Computed values

formula	symmetry	method	result	observed
Li-Au-Bi compound Li$_2$AuBi	F$\bar{4}$3m	PBE	average volume per atom 19.7 Å³ per atom	volume 18.38 Å³/atom (diffraction)
copper magnesium fluoride (Cu$_2$Mg$_5$F$_{12}$)	C2/m	r2SCAN+rVV10	theoretical density 3.80 g/cc; ΔE vs. competing phases 52 meV atom⁻¹; E$_{coh}$ 4.77 eV atom⁻¹	-
KNaLu2O4	R-3m	r2SCANh	formation energy per atom -3.04 eV atom⁻¹	-
RbNbOCl$_4$	P4	HSE06	computed smallest direct gap 3.89 eV	-
barium boride (BaB$_6$)	Pm$\bar{3}$m	PBE	average volume per atom 11.1 Å³ per atom	volume 11.11 Å³/atom (diffraction)
beryllium aluminum oxide (Be$_3$Al$_4$O$_9$)	Cm	HSE06	computed smallest direct gap 8.27 eV	-
tungsten phosphide (W$_3$P)	I$\bar{4}$	r2SCAN	average volume per atom 14.6 Å³ per atom	-
ScOBr	Pmmn	r2SCAN+rVV10	shear modulus 26 GPa; Young's modulus of elasticity 63 GPa	-
calcium magnesium arsenide (CaMg$_2$As$_2$)	P$\bar{3}$m1	r2SCAN+rVV10	average volume per atom 23.0 Å³ per atom	volume 23.26 Å³/atom (diffraction)
V2O3	P-1	r2SCAN+U	maximum magnetic moment on an individual atom 1.44 Bohr magnetons; saturation magnetization 0.00 T; magnetic energy difference ΔE = E$_{other}$ − E$_{FM}$ (lowest-energy other order) -12 meV per magnetic atom	V2O3 (phase not stated): ordered moment 1.2 μB (for V, antiferromagnetic phase)
KMnO2	P-4m2	r2SCAN	theoretical density 2.90 g/cc; E$_{coh}$ 4.17 eV atom⁻¹; DOS at the Fermi level 0.14 per eV per atom	-
Sr2Lu4ZnO9	C2/m	r2SCAN	average volume per atom 13.7 Å³ per atom	-
potassium silver fluoride (KAg$_2$F$_7$)	C2	PBEsol	average volume per atom 16.4 Å³ per atom	-
KAg$_3$Cd(CN)$_6$	C2	r2SCAN	formation energy per atom 0.24 eV atom⁻¹	-
V2Si3O11	R3m	r2SCAN+U	computed smallest direct gap 3.75 eV	-
NaAuF4	I4/mcm	r2SCAN	theoretical density 5.98 g/cc; ΔE vs. competing phases -98 meV atom⁻¹; E$_{coh}$ 3.25 eV atom⁻¹	density 5.88 g/cm³ (KBrF4 type, powder, X-ray density)
TbIrGe	Pnma	PBE	theoretical density 12.30 g/cc; ΔE vs. competing phases -28 meV atom⁻¹; DOS at the Fermi level 0.39 per eV per atom	-
ordered KI$_{0.8}$Br$_{0.2}$	R$\bar{3}$m	r2SCAN+rVV10	formation energy per atom -1.75 eV atom⁻¹	-
sodium lithium lead oxide (NaLiPbO$_3$)	C2/c	HSE06	computed band gap 1.83 eV	-
BaCu2O4	Cmmm	r2SCAN	computed band gap 1.07 eV	-
copper beryllium oxide (Cu$_2$BeO$_3$)	Cmc2$_1$	r2SCAN	magnetic moment per atom 0.33 μB per atom	-
lanthanum copper oxide (LaCuO$_2$)	Pa$\bar{3}$	PBE	computed smallest direct gap 2.81 eV	-
Cs2NiSb2	Immm	r2SCAN	average volume per atom 38.6 Å³ per atom	-
rubidium scandium molybdenum selenide (Rb$_5$Sc$_3$Mo$_2$Se$_{10}$)	C2/m	r2SCAN+rVV10	average volume per atom 26.5 Å³ per atom	-